First-principles data

1. B20 RuSi, ε_biax = +1.5% in the (001) plane: GW (G0W0 from PBE) (remark: doubtful: the step to a band edge, which was taken from another method's bands, may not hold here) calculated energy band gap 0.3 eV [measured: unstrained RuSi (P213): band gap 0.31 eV (activated resistivity)]
2. PdNi3 intermetallic [Pmmm]: GGA-PBEsol volume 12 Å3/atom
3. scandium niobium germanide (ScNbGe2) [Pmn2_1], ε_biax = +1.5% in the (100) plane: GGA-PBE a 3.753 Å, lattice constant b 7.174 Å, unit cell dimension c 5.371 Å, crystallographic density D_x 6.501 g/cc, avg. NN distance r_NN 2.653 Å, shortest bond length from Sc to its first coordination sphere 2.717 Å
4. Au2AgSn3 intermetallic [R-3c]: GGA-PBE E_form -0.1 eV per atom
5. indium aluminum oxide (InAlO3) [Cm], ε_biax = -2% in the (001) plane: revPBE+D3 E_strained − E_unstrained 5.078 meV per atom, half-trace of the in-plane stress tensor (compression negative) -3.527 GPa
6. Fe5B2Ge [I4/mcm]: GGA-PBEsol magnetic moment per atom 1.1 μB per atom
7. CaMgRb2F6 [Fm-3m], +1% uniaxial strain along [001], other dimensions held: HSE06@PBE calculated direct band gap 8.849 eV
8. MgZnSc4O8 [F-43m], +2.4% uniaxial strain along [001], other dimensions held: GGA-PBEsol hole effective mass m_h* harmonically averaged over directions 1.149 mₑ, E_strained − E_unstrained 4.524 meV per atom, uniaxial stress σ (positive in tension) 5.470 GPa
9. cadmium mercury zinc selenide (Cd5HgZn2Se8) [P3m1]: SevenNet-l3i5+D3(BJ) (machine-learned potential) (remark: without LO-TO splitting) top zone-centre optical mode 206 cm^-1
10. Zn2GeO4 [I-42d]: HSE06@PBE calculated direct band gap 3.847 eV [measured: Zn2GeO4 (R-3): band gap 4.68 eV]
11. Ga4As3P [P-43m]: GGA-PBEsol calculated energy band gap 0.7 eV [measured: Ga4As3P (alloy, F-43m): band gap 1.72 eV (film, photoluminescence)]
12. molybdenum niobium aluminum carbide (Mo3Nb3Al2C4) [P-3m1], -1% axial strain in the [11-20] direction: LAK density of electronic states g(E) within roughly 0.4 eV on either side of the Fermi level 0.481 states/eV per atom, E_strained − E_unstrained 1.383 meV per atom, uniaxial stress σ (positive in tension) -3.335 GPa
13. InNaSi2O6 clinopyroxene: GGA-PBE E_form -2.3 eV per atom
14. rock-salt ScN [Fm-3m]: r²SCAN calculated energy band gap 0.3 eV [measured: band gap 0.9 eV]
15. AlIn4Sb2As3 [R3m]: PET-OMAD-S (machine-learned potential) E_form -0.2 eV per atom
16. GeBi2Te4, isolated sheet, uniaxially strained by +2% along a shortest lattice vector, transverse dimensions unchanged: PW91 electron effective mass m* 0.12 mₑ
17. FePdCo2 intermetallic [I4/mmm]: GGA-PBEsol magnetic moment per atom 1.6 μB per atom
18. RuNi intermetallic [R-3m]: MACE-MPA-0 (machine-learned potential) volume 13 Å3/atom
19. CuPt-ordered AlGaAs2 [R3m]: r2SCAN+rVV10 (remark: doubtful: it includes the strain energy of another functional's geometry) E_form -0.5 eV per atom
20. fcc In: PET-MAD-S 1.6 (machine-learned potential) elastic stiffness coefficient c11 35.11 GPa, elastic stiffness coefficient c12 40.32 GPa, elastic stiffness coefficient c44 2.97 GPa
21. Ba3Zr2NbO9 [P4/mmm]: SevenNet-0 (machine-learned potential) E_form -3.1 eV per atom
22. Hf2ZrGeO8 [P2/m], -1% biaxial strain in the (001) plane: GGA-PBEsol electron effective mass m* 0.55 mₑ
23. rock-salt SiC: GGA-PBE (remark: doubtful: it includes the strain energy of another functional's geometry) ΔE relative to P3m1 741.2 meV per atom
24. rock-salt LaP [Fm-3m], +2.4% biaxial strain in the (001) plane: PET-OMat-S (machine-learned potential) lowest optical phonon frequency at Γ (imaginary shown as negative) 101.7 cm^-1
25. Mn2AsPS6, isolated sheet, biaxial strain ε_∥ = +3%: HSE largest atomic spin magnetic moment 4.280 μ_B
26. purple plague (Al2Au), +1.6% axial strain in the [001] direction: r2SCAN+D3(BJ) density of electronic states g(E) within roughly 0.2 eV on either side of the Fermi level 0.295 states/eV per atom, Fermi velocity averaged over the Fermi surface 11.18 10⁵ m/s
27. MoGeSi [I4mm]: r2SCAN+rVV10 calculated energy band gap 0.0 eV
28. Na2H2OSe [Pm]: SevenNet-l3i5 (machine-learned potential) volume 18 Å3/atom
29. Y4AgHg2Cd intermetallic [R-3m]: GGA-PBEsol bulk modulus 72 GPa
30. Ti2SiGe [Pmmm], ε_biax = +0.5% in the (001) plane: r²SCAN density of electronic states g(E) within roughly 0.2 eV on either side of the Fermi level 0.534 states/eV per atom
31. Y3Ag2AuMg3 intermetallic [Amm2]: r²SCAN calculated energy band gap 0.0 eV
32. gallium aluminum antimonide (GaAlSb2) [P3m1], ε_biax = -1.5% in the (11-20) plane: GGA-PBE (remark: without LO-TO splitting) top zone-centre optical mode 315 cm^-1